First-principles data

compound  symmetry  case  functional  remark  calculated band-gap energy [eV]  experimental value
ordered Al0.25In0.25Ga0.5As  Pm  superlattice period 1 + 1  LDA  doubtful: the gap is so narrow that the bands may be crossed or inverted  0.05  -
N2 Ti1 V1  P-3m1  superlattice period 3 + 3  PBEsol  -  0.00  -
YNi2B2C  I4/mmm  -  WC  -  0.00  band gap = 0 eV (a metal, no gap)
ordered Ta0.5Nb0.5N  Pbcm  superlattice period 2 + 2  HISS  -  0.00  -
AlGaSnBi2  P4/mmm  2 + 2 superlattice  MS-PBEl  -  0.00  -
O1-NiO2  P-3m1  -  EV93  -  1.00  -
AgGaSeS  Pmm2  3 + 3 superlattice  B3LYP  -  1.45  AgGaSeS (alloy, I-42d): band gap = 2.33 eV (nanostructure, UV-vis absorption edge extrapolation)
Ba2SnPbO6  P4/mmm  1 + 1 superlattice  r²SCAN+rVV10  -  0.00  -